First-principles data

rhombohedral GaAlAsSb (R3m), shear strain of +3% between the [1-100] and [11-20] directions
functional: GW (G₀W₀@PBE)
remark: doubtful: the step to a band edge, which was taken from another method's bands, may not hold here
theoretical smallest direct gap: 1.028 eV

monoclinic BiSbS3 (C2), (001) biaxial strain, ε = +2%
functional: HSE06@PBE
theoretical smallest direct gap: 1.912 eV

double perovskite caesium silver indium bromide (Fm-3m)
functional: HSEsol
theoretical smallest direct gap: 1.214 eV
expt.: optical gap = 2.36 eV (powder, diffuse reflectance)

wurtzite magnesium telluride (P6_3mc), (11-20) in-plane biaxial strain of +2.4%, no out-of-plane cell relaxation
functional: HSE06@PBE
theoretical smallest direct gap: 2.844 eV
expt.: unstrained MgTe (β, wurtzite, P63mc): band gap = 3.49 eV (direct)

monoclinic ordered WS0.5Se1.5 (C2/m), shear strain of +4.5% between the [010] and [100] directions
functional: HSE06@PBE
theoretical smallest direct gap: 1.780 eV

β-gallium sesquioxide (C2/m), under uniaxial strain of +2% in the [010] direction
functional: HSE06@PBE
theoretical smallest direct gap: 3.567 eV
expt.: unstrained Ga2O3 (β, C2/m): smallest direct gap = 4.9 eV (ARPES)

FeSi-type OsSi (P213), +2% biaxial strain in the (111) plane, other dimensions held
functional: B3LYP
theoretical smallest direct gap: 1.590 eV
expt.: unstrained OsSi (cubic FeSi type, P213): band gap = 0.34 eV (300 K)

rhombohedral Ag2TaNbO6 (R3), (0001) biaxial strain, ε = -1%
functional: HSE06@PBE
theoretical smallest direct gap: 3.921 eV

rocksalt strontium monoxide
functional: GW (G₀W₀@PBEsol)
theoretical smallest direct gap: 5.157 eV
expt.: smallest direct gap = 5.79 eV (NaCl type, single crystal, 2 K, direct gap at X point)

rhombohedral ordered Al0.8Ga0.2N (R3m), (0001) in-plane biaxial strain of +1.6%, no out-of-plane cell relaxation
functional: r2SCAN
theoretical smallest direct gap: 3.562 eV

tetragonal ordered In0.25Al0.75As (P-4m2), with the lattice vectors of GaAl3As4
functional: HSE06@PBE
theoretical smallest direct gap: 2.004 eV

trigonal Pb2HgSeTe2 (P3m1)
functional: PBEsol
theoretical smallest direct gap: 0.560 eV